- CoNiB [#69]: hybrid DFT (HSE06) calculated energy gap 0.0 eV
- Mg4SSe2Te [#115], +1.6% uniaxial strain along [110], other dimensions held: r2SCAN0 calculated energy gap 3.8 eV
- CsCl [#194]: DD-PBE0 calculated energy gap 8.3 eV; vs lab value: CsCl (Pm-3m): band gap 8.3 eV
- VZrPtS6 [#156]: HSE06+D3(BJ) calculated energy gap 0.0 eV
- Ti2Ru3Al [#123], +2.4% biaxial strain in the (001) plane: hybrid DFT (HSE06) calculated energy gap 0.0 eV
- W2S3Te [#156]: HSE06+D3(BJ) calculated energy gap 0.8 eV
- SrGeTa2O8 [#12], on the lattice of SrGeV2O8: mBEEF calculated energy gap 4.9 eV
- SbS2 [#12]: PBEsol+D3(BJ) calculated energy gap 0.1 eV
- K2ZnSe2 [Ibam]: N12 calculated energy gap 2.3 eV; vs lab value: band gap 3.4 eV (powder, diffuse reflectance)
- TiTaZn4 [#123], on the lattice of TiVZn4: rev-vdW-DF2 calculated energy gap 0.0 eV
- Ca2Co3Ag [#166]: hybrid DFT (HSE06) calculated energy gap 0.0 eV
- Sn2S2SeTe [#156]: hybrid DFT (HSE06) calculated energy gap 0.0 eV
- Zr3SSe5 [#156]: HSE06+D3(BJ) calculated energy gap 0.7 eV
- Mn2CoAl [#216]: r2SCAN+rVV10 calculated energy gap 0.0 eV
- Cs2S [Fm-3m]: WC calculated energy gap 2.2 eV
- Cd2Al2Se5 [#164]: HSE06+D3 calculated energy gap 1.3 eV
- GeSi7 [#121], +2% biaxial strain in the (001) plane: DFT-LDA (remark: doubtful: the gap is so narrow that the bands may be crossed or inverted) calculated energy gap 0.1 eV
- LaAu2B2C [#139]: DFT (r2SCAN) calculated energy gap 0.0 eV
- wurtzite ZnO, -1.5% biaxial strain in the (10-10) plane: hybrid DFT (HSE06) calculated energy gap 2.5 eV; vs lab value: unstrained ZnO (P63mc): band gap 3.4 eV (0 K)
- RuRh2 [#71]: DFT (PBEsol) calculated energy gap 0.0 eV
- In2Ga2SSe3 [#6], -3% biaxial strain in the (001) plane: optB86b-vdW calculated energy gap 1.2 eV
- TaAl2 [#191]: rSCAN calculated energy gap 0.0 eV
- TaPd2Cu [#139]: r2SCAN+SOC calculated energy gap 0.0 eV
- Mo3Co2Ni [#187], on the lattice of Mo3Ru2Ni: PBEsol+SOC calculated energy gap 0.0 eV